* titanium dioxide(B), [100] axis strained by +1%, remaining dimensions unchanged: hybrid DFT (HSE06) calculated bandgap energy 4.3 eV [measured: TiO2 (TiO2 (B), C2/m): band gap = 3.0 eV (n-type)]
* ZnS [Cmcm]: r²SCAN+rVV10 mean atomic volume 18 A^3/atom [measured: ZnS (P63mc): volume = 19.81 Å³/atom (diffraction)]
* RbLi3S2 [#12], under biaxial strain of +1.5% in the (100) plane: PET-MAD-S 1.6 (machine-learned potential) strain-induced change in total energy 1.329 meV/atom, half-trace of the in-plane stress tensor (compression negative) 0.675 GPa
* InAu2Sb [P4/mmm], -0.5% uniaxial strain along [100]: DFT (r2SCAN) c-axis length 5.724 Å, mass density 11.38 g/cm^3, mean nearest-neighbor separation 2.835 Å, min. Au–1NN distance 2.835 Å, longest center-to-vertex distance in the Au coordination polyhedron 2.862 Å, mean transverse strain ε_trans 0.209 %